1. K₄ZnW₃O₁₂ (P-1): r2SCAN volume 18 Å³/atom; vs measured: volume = 17.56 Å³/atom (diffraction)
2. Au(O₂)Cl (C2/c): r²SCAN+rVV10 calculated least direct gap 0.47 eV, calculated band gap with spin-orbit coupling 0.23 eV